With PET-OMAD-S (machine-learned potential), we obtain for ZnTe₅ [Pmna, orthorhombic] a formation energy from the elements of 0.10 eV per atom. With PET-MAD-S 1.6 (machine-learned potential), we obtain for hexagonal lanthana [P3̄m1, trigonal] ((0001) plane strained biaxially by -1%) a volume per atom of 16.2 Å3/atom. In experiments on unstrained La2O3 (Ia-3), the volume is 18.62 Å³/atom (diffraction).